When Ni4GaAl3 [P4/mmm] is calculated with TPSS, the average DOS within approximately ±0.2 eV of the Fermi level is 0.414 states/eV per atom.
We ran TPSS on trigonal NbMoN2 [P-3m1, no. 164] (-1% uniaxial strain along [0001]) and found that its average DOS within approximately ±0.2 eV of the Fermi level is 0.380 states/eV per atom.
We ran DFT (PBEsol) on fcc Cu and found that its average DOS within approximately ±0.2 eV of the Fermi level is 0.297 states/eV per atom, its mean magnitude of the group velocity on the Fermi surface is 10.95 10⁵ m/s, its Hill-averaged shear modulus GH is 59.98 GPa, its polycrystalline Young's modulus (Hill) is 161.0 GPa, its C11 is 210.6 GPa and its C12 is 149.7 GPa. In the lab, it shows a shear modulus of 46 GPa (298 K, annealed), a Young's modulus of 130 GPa (fcc), a C11 of 170 GPa (single crystal, 300 K, ultrasonic pulse-echo) and a C12 of 121.4 GPa (cubic, single crystal, 298 K).
When orthorhombic Co [Cmcm, no. 63] is calculated with DFT (PBEsol), the average DOS within approximately ±0.2 eV of the Fermi level is 1.032 states/eV per atom, the mean magnitude of the group velocity on the Fermi surface is 3.146 10⁵ m/s, the spin polarization near the Fermi level is -67.07 %, the highest spin moment of any atom is 1.706 Bohr magnetons and the ΔE relative to I4/mmm is 176.7 meV atom⁻¹. As measured, Co (phase not stated) has an ordered moment of 1.71 μB (for Co, net of 3d and 4s parts, neutron diffraction).
We ran DFT (r2SCAN) on monoclinic Ga2AlSb3 [C2/m, no. 12] (-2% biaxial strain in the (001) plane) and found that its average DOS within approximately ±0.2 eV of the Fermi level is 0.344 states/eV per atom, its strain-induced change in total energy is 7.566 meV atom⁻¹ and its average in-plane stress (tensile positive) is -2.441 GPa.
When tetragonal Ag6ZnIn [P4/mmm, no. 123] (-0.8% uniaxial strain along [100]) is calculated with DFT (PBE), the average DOS within approximately ±0.2 eV of the Fermi level is 0.297 states/eV per atom, the strain-induced change in total energy is 0.185 meV atom⁻¹ and the uniaxial stress (+ tensile, − compressive) is -0.343 GPa.
We ran DFT-LDA on tetragonal Mn6ZnGeC2 [P4/mmm, no. 123] (+0.5% uniaxial strain along [001]) and found that its average DOS within approximately ±0.2 eV of the Fermi level is 0.855 states/eV per atom, its spin polarization near the Fermi level is -18.83 %, its highest spin moment of any atom is 1.572 Bohr magnetons, its strain-induced change in total energy is 0.351 meV atom⁻¹ and its uniaxial stress (+ tensile, − compressive) is 2.282 GPa.
When trigonal SnZn2SeTe2 [P-3m1, no. 164] is calculated with DFT (r2SCAN), the average DOS within approximately ±0.2 eV of the Fermi level is 0.167 states/eV per atom.
We ran vdW-DF-cx on LiMg [R-3m] and found that its average DOS within approximately ±0.2 eV of the Fermi level is 0.407 states/eV per atom and its mean magnitude of the group velocity on the Fermi surface is 9.043 10⁵ m/s.
When tetragonal Sr2MnVO6 [P4/mmm, no. 123] is calculated with revPBE, the average DOS within approximately ±0.2 eV of the Fermi level is 0.209 states/eV per atom, the spin polarization near the Fermi level is -27.08 % and the highest spin moment of any atom is 2.489 Bohr magnetons.
We ran DFT (PBEsol) on tetragonal ZrH2 (at 4 GPa) and found that its average DOS within approximately ±0.2 eV of the Fermi level is 0.178 states/eV per atom, its direction-averaged Drude plasma frequency is 3.845 eV, its ħω_p,ab is 3.797 eV, its bare c-axis plasma frequency ωp,c is 3.939 eV, its direction-averaged ρλ is 19.48 10⁻¹⁶ Ω m² and its ρλ perpendicular to the c-axis is 19.98 10⁻¹⁶ Ω m².
When monoclinic NaLuAl4 [Pm, no. 6] (on the lattice of NaScAl4) is calculated with PW91, the average DOS within approximately ±0.2 eV of the Fermi level is 0.431 states/eV per atom.